With r2SCAN meta-GGA, we obtain for C3H6N8 (space group P-1) (at 1 GPa) (remark: doubtful) a hole effective mass (harmonic mean over directions) of 2.983 m0.
With DFT-LDA, we obtain for LiNaPb2Cl6 (space group R3) a hole effective mass (harmonic mean over directions) of 3.895 m0.
Calculations on Cd2 Pb1 S3 (space group P3m1) with DFT (PBEsol) yield a hole effective mass (harmonic mean over directions) of 0.798 m0.
Calculations on InSiO3 (space group P-31m) (on the lattice of InGeO3) with mTASK yield a hole effective mass (harmonic mean over directions) of 1.085 m0.
Calculations on ZrS3 (space group P21/m) (-2.25% uniaxial strain along [001], other dimensions held) with r²SCAN+rVV10 yield a hole effective mass (harmonic mean over directions) of 0.716 m0. As measured, unstrained ZrS3 (P21/m) has a hole mass of 0.49 m_e (along a, nano-ARPES).
With rev-vdW-DF2, we obtain for Pt1 S6 Se2 Zr3 (space group P3m1) (ε_biax = -1.5% in the (0001) plane) (remark: doubtful: the gap is so narrow that the bands may be inverted) a hole effective mass (harmonic mean over directions) of 1.782 m0.
With r²SCAN+D3(BJ), we obtain for Cu3 Lu3 S5 Se1 (space group P31m) a hole effective mass (harmonic mean over directions) of 0.650 m0.
Calculations on C8H6N2O2Se4 (space group P-1) ((100)-plane biaxial strain: +1.6%, cell clamped out of plane) with rVV10 yield a hole effective mass (harmonic mean over directions) of 0.484 m0, a total energy per atom referenced to zero strain of 0.636 meV per atom and a direction-averaged in-plane stress σip (positive for tension) of 0.451 GPa.
With WC, we obtain for Al1 In1 Se2 (space group I-42d) (at p = 1 GPa) a hole effective mass (harmonic mean over directions) of 0.430 m0.
With MS1, we obtain for Ag3 C6 Cd1 K1 N6 (space group P312) a hole effective mass (harmonic mean over directions) of 1.083 m0.
With rVV10, we obtain for C2H9N4O4Bi (space group Cc) a hole effective mass (harmonic mean over directions) of 2.939 m0.
With DFT (PBEsol), we obtain for MgBeHg4S6 (space group Cm) a hole effective mass (harmonic mean over directions) of 0.320 m0.
Calculations on Rb2CaSe2O8 (space group R-3m) (-2.25% biaxial strain in the (0001) plane) with r2SCAN meta-GGA (remark: doubtful) yield a hole effective mass (harmonic mean over directions) of 3.284 m0.
With HSE06 hybrid DFT, we obtain for Cd1 Se3 Te2 Zn4 (space group Cm) (ε_biax = -0.8% in the (001) plane) (remark: doubtful) a hole effective mass (harmonic mean over directions) of 0.475 m0.
With r2SCAN meta-GGA, we obtain for Al2 Bi1 La1 O6 (space group P4/mmm) (remark: doubtful) a hole effective mass (harmonic mean over directions) of 1.232 m0.
With TASK, we obtain for CsRbNaAs (space group P63mc) (at 4 GPa) (remark: doubtful) a hole effective mass (harmonic mean over directions) of 5.062 m0.
Calculations on Al5 As4 In1 P2 (space group P3m1) with WC yield a hole effective mass (harmonic mean over directions) of 0.261 m0.
Calculations on Ag1 I1 O2 Sr2 (space group R-3m) with DFT (PBEsol) yield a hole effective mass (harmonic mean over directions) of 0.657 m0, a GH of 18.34 GPa, a Hill-averaged Young's modulus of 49.00 GPa, an elastic constant C11 of 80.57 GPa and an elastic constant C12 of 39.84 GPa.
With SCAN+rVV10, we obtain for Al2 I6 Sn1 (space group R3) a hole effective mass (harmonic mean over directions) of 0.985 m0.
With DFT (PBEsol), we obtain for Y2Si2O7 (space group Fd-3m) (+1% uniaxial strain along [110], other dimensions held) (remark: doubtful) a hole effective mass (harmonic mean over directions) of 1.466 m0.
With DFT (PBEsol), we obtain for Ga4C2SSe (space group I-4) a hole effective mass (harmonic mean over directions) of 0.272 m0, a GH of 60.18 GPa, a Hill-averaged Young's modulus of 152.9 GPa, an elastic constant C11 of 167.6 GPa and an elastic constant C12 of 79.49 GPa.
Calculations on In4 O9 Pb3 (space group R32) with EV93 yield a hole effective mass (harmonic mean over directions) of 1.768 m0.
Calculations on C7H5IO2 (space group P2_1) (at p = 4.5 GPa) with r²SCAN+D3(BJ) yield a hole effective mass (harmonic mean over directions) of 1.136 m0.
With r²SCAN+D3(BJ), we obtain for C16H14IN3Se2 (space group P1) (remark: doubtful) a hole effective mass (harmonic mean over directions) of 4.072 m0.
Calculations on S2 Zr1 (space group P6_3mc) (ε_biax = -0.5% in the (0001) plane) with SCAN+rVV10 yield a hole effective mass (harmonic mean over directions) of 0.826 m0, a total energy per atom referenced to zero strain of 0.659 meV per atom and a direction-averaged in-plane stress σip (positive for tension) of -0.836 GPa.
Calculations on Al2 Lu1 O6 Y1 (space group P-3m1) (+2% strain along [1-100], no Poisson relaxation) with revTPSS yield a hole effective mass (harmonic mean over directions) of 1.186 m0, a total energy per atom referenced to zero strain of -1.313 meV per atom and a tension-positive uniaxial stress of 5.356 GPa.
Calculations on Al2 Cu2 Hg1 S5 (space group Cm) with r2SCAN meta-GGA yield a hole effective mass (harmonic mean over directions) of 0.663 m0.
With r2SCAN meta-GGA, we obtain for Ag2 O4 Pb1 Si1 (space group I-4) a hole effective mass (harmonic mean over directions) of 1.463 m0.
With TASK, we obtain for C28H30O2S2 (space group P-1) a hole effective mass (harmonic mean over directions) of 2.417 m0.
Calculations on SrCaSiO4 (space group Cmcm) with DFT (PBEsol) (remark: doubtful) yield a hole effective mass (harmonic mean over directions) of 1.125 m0.
With r2SCAN meta-GGA, we obtain for PbZrO3 (space group Pbam) (+3% biaxial strain in the (001) plane, other dimensions held) a hole effective mass (harmonic mean over directions) of 0.769 m0, a total energy per atom referenced to zero strain of 19.93 meV per atom and a direction-averaged in-plane stress σip (positive for tension) of 6.459 GPa.
With rMGGAC, we obtain for Cl6 Hg1 Na2 Sn1 (space group R3) a hole effective mass (harmonic mean over directions) of 1.413 m0.